{"compound": "ThMnCo4", "space_group": "P-6m2, #187", "method": "r²SCAN", "maximum on-site magnetic moment [Bohr magnetons]": 3.21, "magnetic polarization J [T]": 1.19, "absolute DOS spin polarization at EF [%]": 64, "energy change from FM to the most stable non-FM ordering [meV per magnetic atom]": 62}
{"compound": "ZnCr2Se4", "space_group": "Fd-3m", "method": "r²SCAN", "maximum on-site magnetic moment [Bohr magnetons]": 2.92, "magnetic polarization J [T]": 0.48, "energy change from FM to the most stable non-FM ordering [meV per magnetic atom]": 9, "measured": "ordered moment = 3 μB (for Cr, 4.2 K), saturation moment per atom = 0.8571 μB (spinel, 2 K, magnetisation)"}
{"compound": "ScMn2BC", "space_group": "Cmcm, #63", "method": "r²SCAN", "remark": "the magnetic order is undecided", "maximum on-site magnetic moment [Bohr magnetons]": 1.55, "magnetic polarization J [T]": 0.00, "absolute DOS spin polarization at EF [%]": 0.00, "energy change from FM to the most stable non-FM ordering [meV per magnetic atom]": -67}
{"compound": "VMnFe4Si2", "space_group": "R-3m, #166", "method": "r²SCAN", "maximum on-site magnetic moment [Bohr magnetons]": 3.01, "magnetic polarization J [T]": 0.54, "absolute DOS spin polarization at EF [%]": 100, "energy change from FM to the most stable non-FM ordering [meV per magnetic atom]": 8}
{"compound": "FeSn", "space_group": "P4/mmm, #123", "method": "r²SCAN", "maximum on-site magnetic moment [Bohr magnetons]": 2.37, "magnetic polarization J [T]": 0.00, "absolute DOS spin polarization at EF [%]": 0.00, "energy change from FM to the most stable non-FM ordering [meV per magnetic atom]": -89, "measured": "FeSn (P6/mmm): ordered moment = 1.55 μB (for Fe, 4.2 K)"}
{"compound": "MnHfF6", "space_group": "Fm-3m, #225", "method": "r²SCAN", "remark": "the magnetic order is undecided", "maximum on-site magnetic moment [Bohr magnetons]": 4.26, "magnetic polarization J [T]": 0.42, "energy change from FM to the most stable non-FM ordering [meV per magnetic atom]": -1}
{"compound": "BaNi2F6", "space_group": "P-31m, #162", "method": "r2SCAN+U", "remark": "the magnetic order is undecided", "maximum on-site magnetic moment [Bohr magnetons]": 1.75, "magnetic polarization J [T]": 0.34, "energy change from FM to the most stable non-FM ordering [meV per magnetic atom]": 0.0}
{"compound": "Fe14CoSi", "space_group": "Cmmm, #65", "method": "r²SCAN", "maximum on-site magnetic moment [Bohr magnetons]": 2.80, "magnetic polarization J [T]": 2.40, "absolute DOS spin polarization at EF [%]": 42, "energy change from FM to the most stable non-FM ordering [meV per magnetic atom]": 98}
{"compound": "Li2RuO3", "space_group": "C2/m, #12", "method": "r²SCAN", "remark": "the magnetic order is undecided", "maximum on-site magnetic moment [Bohr magnetons]": 0.58, "magnetic polarization J [T]": 0.00, "absolute DOS spin polarization at EF [%]": 0.00, "energy change from FM to the most stable non-FM ordering [meV per magnetic atom]": -1}
{"compound": "BaGdSb", "space_group": "I4/mmm", "method": "r²SCAN", "maximum on-site magnetic moment [Bohr magnetons]": 7.57, "magnetic polarization J [T]": 0.87, "absolute DOS spin polarization at EF [%]": 53, "energy change from FM to the most stable non-FM ordering [meV per magnetic atom]": 11}
{"compound": "FeGaAl", "space_group": "P4/nmm, #129", "method": "r²SCAN", "maximum on-site magnetic moment [Bohr magnetons]": 1.39, "magnetic polarization J [T]": 0.00, "absolute DOS spin polarization at EF [%]": 0.00, "energy change from FM to the most stable non-FM ordering [meV per magnetic atom]": -146}
{"compound": "Pr4CoSn8", "space_group": "Pmm2, #25", "method": "r²SCAN", "remark": "4f moments left out", "maximum on-site magnetic moment [Bohr magnetons]": 1.17, "magnetic polarization J [T]": 0.00, "absolute DOS spin polarization at EF [%]": 0.00, "energy change from FM to the most stable non-FM ordering [meV per magnetic atom]": -21}
{"compound": "ZrCoGe", "space_group": "Pnma, #62", "method": "r²SCAN", "maximum on-site magnetic moment [Bohr magnetons]": 1.19, "magnetic polarization J [T]": 0.00, "absolute DOS spin polarization at EF [%]": 0.00, "energy change from FM to the most stable non-FM ordering [meV per magnetic atom]": -11}
{"compound": "ZrMn4Si2", "space_group": "P42/mnm", "method": "r²SCAN", "maximum on-site magnetic moment [Bohr magnetons]": 2.83, "magnetic polarization J [T]": 0.00, "absolute DOS spin polarization at EF [%]": 0.00, "energy change from FM to the most stable non-FM ordering [meV per magnetic atom]": -202}
{"compound": "Y3NiAlTe7", "space_group": "P63, #173", "method": "r²SCAN", "maximum on-site magnetic moment [Bohr magnetons]": 1.20, "magnetic polarization J [T]": 0.00, "energy change from FM to the most stable non-FM ordering [meV per magnetic atom]": -36}
{"compound": "EuPdHg2", "space_group": "Cmcm, #63", "method": "r2SCAN+rVV10", "remark": "the magnetic order is undecided", "maximum on-site magnetic moment [Bohr magnetons]": 6.76, "magnetic polarization J [T]": 0.00, "absolute DOS spin polarization at EF [%]": 0.00, "energy change from FM to the most stable non-FM ordering [meV per magnetic atom]": -6}